First-principles data

Q: What does r²SCAN give for Cr3 Zn1 (Cmmm)?
A: The DOS near EF (about ±0.2 eV) is 0.573 states/eV per atom and the average electron speed at the Fermi level is 3.763 10⁵ m/s.

Q: What does GGA-PBEsol give for Ni1 Sb1 Y1 (F-43m) ((001)-plane biaxial strain: -1.6%) (remark: doubtful: the gap is so narrow that the bands may be inverted)?
A: The harmonic mean of the directional hole effective masses is 0.261 mₑ.

Q: What does MACE-MPA-0 (machine-learned potential) give for Pb2 S1 Se1 (P4/mmm) ((001)-plane biaxial strain: +0.75%)?
A: The V/N is 29.2 Å^3/atom.

Q: What does GGA-PBEsol give for La2Rh4NiAs3 (P-4m2)?
A: The total magnetic moment per atom is 0.05 μB/atom.

Q: What does SOGGA give for Fe4 Mn1 Ni15 (P4/mmm)?
A: The DOS near EF (about ±0.4 eV) is 0.859 states/eV per atom, the spin polarisation near the Fermi level is -45.55 % and the maximum local spin moment is 3.304 Bohr magnetons.

Q: What does r2SCAN+D3(BJ) give for C20H13Br2N (P-1) (remark: doubtful: two programs disagree under rVV10)?
A: The harmonic mean of the directional hole effective masses is 8.956 mₑ.

Q: What does r2SCAN+D4 give for B6 N1 P5 (Pmm2) ((001)-plane biaxial strain: -3%)?
A: The calculated minimum direct energy gap is 1.214 eV.

Q: What does SevenNet-l3i5+D3(BJ) (machine-learned potential) give for Br6 C18 (Fdd2) (under 3 GPa pressure) (remark: without LO-TO splitting)?
A: The highest-frequency Γ mode without LO–TO splitting is 2152 cm-1.

Q: What does r²SCAN give for Al1 Au2 Ga1 Y1 (P4/nmm) (remark: doubtful: two programs disagree under PBEsol)?
A: The n at 193 nm is 1.077.

Q: What does MACE-MPA-0 (machine-learned potential) give for Co5 Cu1 Ti6 (Cmmm) ((100)-plane biaxial strain: +1%)?
A: The V/N is 13.5 Å^3/atom.

Task: estimate the SCAN result for Ag1 Al1 Se4 Ti1 (I-4) (with the lattice vectors of AgAlSnSe4).
Answer: average electron effective mass 1.03 mₑ

Q: What does PET-MAD-S 1.6 (machine-learned potential) give for Cu1 Nb13 O33 (C2/m) ((100)-plane biaxial strain: +1.5%)?
A: The V/N is 14.4 Å^3/atom.
In experiments on unstrained Cu1 Nb13 O33 (C2/m), the volume is 14.04 Å³/atom (294 K, diffraction).

Q: What does r2SCAN+rVV10 give for sulphur dioxide (Aea2)?
A: The calculated bandgap is 2.78 eV.

Task: estimate the r²SCAN result for Al1 Ca1 La1 S4 (P2_1/m).
Answer: calculated density 3.366 g/cm³, average nearest-neighbor distance ⟨dNN⟩ 2.395 angstrom, lattice constant a 6.599 angstrom, unit cell dimension b 6.661 angstrom, cell parameter along the c axis 7.863 angstrom and interaxial angle β in the conventional cell 107.4 deg

Task: estimate the PET-OMat-S (machine-learned potential) result for Pd1 Pt1 Sc2 (P4/mmm).
Answer: V/N 18.2 Å^3/atom

Task: estimate the GGA-PBEsol result for cotunnite (lead(II) chloride) (Pnma).
Answer: calculated bandgap 3.72 eV
Measurements on it find a band gap of 4.86 eV (probably a direct gap, at an unstated temperature, from optical spectra, on microcrystals embedded in NaCl).

Task: estimate the r2SCAN+D3(BJ) result for P1 S1 Y1 Zn1 (R-3m).
Answer: calculated bandgap 1.37 eV

Q: What does r²SCAN give for Co1 Cu1 In2 Ni2 (P3m1) (with the lattice vectors of Ni2AgCuIn2)?
A: The DOS near EF (about ±0.2 eV) is 0.466 states/eV per atom, the spin polarisation near the Fermi level is -6.52 % and the maximum local spin moment is 1.695 Bohr magnetons.

Task: estimate the PBEsol+DMFT result for Pt1 V1 (P4/nmm).
Answer: highest long-lived on-site d-electron moment in the paramagnetic (PM) phase 0.259 Bohr magnetons, maximum instantaneous local moment of a d shell 1.891 Bohr magnetons and QP mass enhancement 1.274

Task: estimate the r²SCAN result for Co4 Ni4 Pt1 (I4/mmm) (uniaxial [100] strain of +1.2%).
Answer: V/N 11.3 Å^3/atom

Q: What does GGA-PBEsol give for Nb3 P4 Ta1 (Cm)?
A: The E_f is -1.08 eV atom⁻¹.

Q: What does rVV10 give for C4H6N6O3 (C2/c) (+2.4% biaxial strain in the (001) plane, other dimensions held) (remark: doubtful)?
A: The harmonic mean of the directional hole effective masses is 4.755 mₑ.

Q: What does r²SCAN give for vanadium monotelluride (Cmcm) (uniaxial [100] strain of -1.2%)?
A: The total magnetic moment per atom is 0.00 μB/atom.

Task: estimate the GGA-PBEsol result for Nb1 Se4 Y1 (C2/c) ((100)-plane biaxial strain: +1.5%).
Answer: V/N 24.3 Å^3/atom

Task: estimate the MACE-MPA-0+D3(BJ) (machine-learned potential) result for Ba4Bi2O (I4mm).
Answer: E_f -1.50 eV atom⁻¹

Task: estimate the LAK result for Bi2 Cs1 Ge2 K1 (P3m1).
Answer: V/N 38.8 Å^3/atom

Task: estimate the PBE0 result for LaTiNO2 (I212121) (+3% biaxial strain in the (001) plane).
Answer: calculated minimum direct energy gap 3.037 eV

Q: What does HSE give for Bi4 Cr1 Te7 (C2/m) ((010)-plane biaxial strain: -0.8%)?
A: The maximum local spin moment is 3.757 Bohr magnetons.

Task: estimate the SevenNet-l3i5 (machine-learned potential) result for PbTi2SnO6 (Amm2).
Answer: V/N 14.3 Å^3/atom

Task: estimate the r2SCAN+rVV10 result for C10H14MgN4O8 (P-1) (under 1 GPa pressure).
Answer: V/N 8.6 Å^3/atom
When C10H14MgN4O8 (P-1) at ambient pressure is measured, the volume is 9.69 Å³/atom (293 K, diffraction).

Q: What does r2SCAN+rVV10 give for Bi1 H1 In1 K1 (P3m1)?
A: The bulk elastic modulus is 22 GPa.

Task: estimate the MN15-L result for Hf3SSeTe4 (P3m1) (at 4 GPa).
Answer: DOS near EF (about ±0.2 eV) 0.206 states/eV per atom